Benchmark for Na2MnGe2Se6 (I4/mcm)

Volume. Calculations give 28.11 Å³/atom with BEEF-vdW, 28.3 Å³/atom with hybrid DFT (HSE06), 30.09 Å³/atom with RPBE, 28.13 Å³/atom with PBE+U, 29.6 Å³/atom with revPBE, 27.62 Å³/atom with DFT (PBE), 23.76 Å³/atom with DFT (LDA), 25.31 Å³/atom with DFT (PBEsol), 28.17 Å³/atom with PBE0, 26.81 Å³/atom with DFT (r2SCAN), 26.2 Å³/atom with revTPSS, 25.88 Å³/atom with r2SCAN+rVV10, 26.34 Å³/atom with optB88-vdW and 26.69 Å³/atom with rVV10. Measurements give 26.19 Å³/atom (153 K, diffraction).

Band gap. Calculations give 1.59 eV with DFT (r2SCAN), 2.09 eV with TASK, on the r2SCAN+rVV10 structure, 0.73 eV with DFT (LDA), 2.62 eV with B3LYP, on the r2SCAN+rVV10 structure, 0.93 eV with optB88-vdW, 2.34 eV with hybrid DFT (HSE06), 3.31 eV with PBE0, 1.75 eV with HLE17, on the r2SCAN+rVV10 structure, 7.09 eV with LC-ωPBE, on the r2SCAN+rVV10 structure, 0.94 eV with DFT (PBEsol), 1.56 eV with PBE+U, 0.82 eV with vdW-DF2, 1.05 eV with DFT (PBE) and 3.58 eV with r2SCAN0. In the lab it is 1.93 eV (optical gap, an indirect gap, at an unstated temperature, by UV-vis-NIR spectroscopy).

Lattice constant c. Calculations give 19.11 Å with DFT (r2SCAN), 19.42 Å with LAK, 19.45 Å with revPBE, 18.71 Å with DFT (PBEsol), 19.15 Å with PBE0, 19.1 Å with r2SCAN0, 18.93 Å with optB86b-vdW, 19.07 Å with optB88-vdW, 19.01 Å with MS2, 19 Å with r2SCAN+D4, 18.37 Å with DFT (LDA), 19.54 Å with RPBE, 19.17 Å with DFT (PBE) and 19.16 Å with hybrid DFT (HSE06). Measurements give 19.077 Å (153 K, diffraction).

Lattice constant a. Calculations give 7.974 Å with r2SCAN0, 7.715 Å with DFT (PBEsol), 8.06 Å with hybrid DFT (HSE06), 7.778 Å with r2SCAN+D4, 7.871 Å with DFT (r2SCAN), 7.98 Å with PBE+U, 8.182 Å with revPBE, 7.745 Å with r2SCAN+rVV10, 7.963 Å with DFT (PBE), 7.98 Å with LAK, 7.739 Å with optB86b-vdW, 8.08 Å with vdW-DF2, 7.543 Å with DFT (LDA) and 8.045 Å with PBE0. Measurements give 7.772 Å (153 K, diffraction).